DFT results

Compound & Space group & Theory & Volume [Å^3/atom] & observed \\
\hline
Sr$_2$FeAlO$_6$ & Fm-3m, No. 225 & r²SCAN & 10.7 & - \\
InWO4 & Cmmm & r2SCAN+U & 12.1 & - \\
ScPdP & Pnma, No. 62 & r²SCAN & 15.8 & - \\
Ag$_{11}$ZnV$_{12}$F$_{72}$ & C2/m, No. 12 & r²SCAN & 14.9 & - \\
La$_4$Ru & C2/m, No. 12 & r²SCAN & 34.6 & - \\
GaAl$_7$Si$_{16}$O$_{40}$(O$_2$)$_4$ & P1, No. 1 & r2SCAN+rVV10 & 12.0 & - \\
Ag$_4$Ta$_7$(PF$_6$)F$_{42}$ & P1, No. 1 & r2SCAN+D4 & 14.2 & - \\
Pd$_{48}$GaP$_{15}$ & Cm, No. 8 & r²SCAN & 14.7 & - \\
NaGaCl$_4$ (sodium tetrachlorogallate) & P2$_1$2$_1$2$_1$, No. 19 & r²SCAN & 26.1 & - \\
Ca$_2$Rh$_2$Zn & Immm, No. 71 & r²SCAN & 20.1 & - \\
Na$_3$OsO$_4$(OH)$_2$ & P2$_1$/m, No. 11 & r²SCAN & 11.4 & volume 11.71 Å³/atom (293 K, diffraction) \\
Hg$_2$ZnS$_3$ & Cmc2$_1$, No. 36 & r²SCAN & 23.6 & - \\
BaMgNi$_2$ & Pmma, No. 51 & r²SCAN & 22.0 & - \\
Tl$_2$PbHfSe$_4$ & C2/c, No. 15 & r2SCAN+rVV10 & 28.0 & volume 27.82 Å³/atom (296 K, diffraction) \\
Ca$_4$CdSe$_5$ & R3m, No. 160 & r2SCAN+rVV10 & 33.5 & - \\
Bi$_{15}$Mg$_{32}$VO$_{72}$ & P3, No. 143 & r²SCAN & 11.4 & - \\